First-principles data

[rMS-RPBEl] MgMnRhPt (F-43m): average volume per atom = 15 Å³ per atom
[optPBE-vdW] BaZnBiH (P3m1): average volume per atom = 25 Å³ per atom
[PET-MAD-S 1.6+D3(BJ) (machine-learned potential)] In4GaAlAs6 (Cm), +0.8% biaxial strain parallel to (001): average volume per atom = 26 Å³ per atom
[r2SCAN-L] ordered Si0.5Ge0.25Sn0.25 (P2/m), +0.5% biaxial strain parallel to (010): average volume per atom = 24 Å³ per atom
[HSE06] Ti2MnRh2CoAl2 (P-4m2): average volume per atom = 13 Å³ per atom
[r²SCAN] ScZr2Cu3Al3 (Amm2): average volume per atom = 17 Å³ per atom
[r²SCAN] Sn6S5 (C2/m), +1.6% [001] uniaxial strain: average volume per atom = 25 Å³ per atom
[MACE-MPA-0 (machine-learned potential)] PdPt5 (C2/m), at 7.5 GPa: average volume per atom = 15 Å³ per atom
[r2SCAN+rVV10] Mn2GeCl6 (C2/m): average volume per atom = 24 Å³ per atom
[EAM (force field)] WCuNi6 (P4/mmm): average volume per atom = 11 Å³ per atom
[r²SCAN] Zn3Al4Ga (R-3m): average volume per atom = 16 Å³ per atom
[GGA-PBEsol] Ti3NbCu2 (P4/mmm): average volume per atom = 15 Å³ per atom
[optPBE-vdW] Br3F (Cmc21), P = 4 GPa: average volume per atom = 24 Å³ per atom
[r²SCAN] α-NbO2 (I41/a), +1% biaxial strain in the (001) plane: average volume per atom = 12 Å³ per atom [experiment: unstrained NbO2 (I41/a): volume 11.71 Å³/atom (diffraction)]
[r²SCAN] MgPb3Se2Te2 (Cmmm): average volume per atom = 30 Å³ per atom
[GGA-PBEsol] ordered Ga0.4Al0.6Sb (Cm): average volume per atom = 29 Å³ per atom
[r²SCAN] TiBi (P63/mmc), P63/mmc before relaxation: average volume per atom = 24 Å³ per atom
[PET-OMat-S (machine-learned potential)] VW7 (P4/mmm): average volume per atom = 16 Å³ per atom
[GGA-PBEsol] ordered Nb3In0.25Al0.75 (Pmmm), +0.75% [010] uniaxial strain: average volume per atom = 17 Å³ per atom
[LDA] Li5HF4 (R-3m), +1.5% biaxial strain parallel to (0001): average volume per atom = 8 Å³ per atom
[GGA-PBEsol] ZrMn6GaGe5 (P-6m2): average volume per atom = 14 Å³ per atom
[r²SCAN] MgY2Ni4Sn3 (P-4m2): average volume per atom = 19 Å³ per atom
[rev-vdW-DF2] Cl (Cmce), +2.25% [100] uniaxial strain: average volume per atom = 26 Å³ per atom [experiment: unstrained Cl (Cmce): volume 29.05 Å³/atom (diffraction)]
[GGA-PBEsol] V2CrFe (Fm-3m): average volume per atom = 12 Å³ per atom
[LDA] α-HgS: average volume per atom = 20 Å³ per atom [experiment: volume 23.55 Å³/atom (diffraction)]
[LDA] Co3SiGe2 (P-3m1) (remark: doubtful): average volume per atom = 11 Å³ per atom
[GGA-PBEsol] Ag3Pd5 (Imm2): average volume per atom = 15 Å³ per atom
[SG4] ordered Mg0.5Zn0.5Se (P1): average volume per atom = 24 Å³ per atom
[PET-OMAD-S (machine-learned potential)] Ta2Nb2MoP5 (P-6m2), P-6m2 configuration, 13% heteroatomic pairs: average volume per atom = 15 Å³ per atom
[LDA] D03 Fe3Al, +0.75% [110] uniaxial strain: average volume per atom = 11 Å³ per atom
[GGA-PBEsol] MgNi2O5 (Cmcm), FM (remark: doubtful): average volume per atom = 13 Å³ per atom
[GGA-PBEsol] NiAs-type NbS: average volume per atom = 15 Å³ per atom [experiment: volume 15.42 Å³/atom (diffraction)]